[DFT-r2SCAN] Sn₃PtBa [No. 107]: a-axis length = 4.929 Å, length of lattice vector c = 11.16 Å, density = 8.429 g cm⁻³, average distance from each atom to its closest neighbor = 2.862 Å, mean nearest-neighbor distance dNN(Sn) = 2.683 Å [experimental value: a = 4.85 Å (single crystal, single-crystal X-ray diffraction)]
[DFT-PBEsol] FeAsTe [No. 14], uniaxial strain ε = -3% along [010]: volume per atom = 17.0 Å³/atom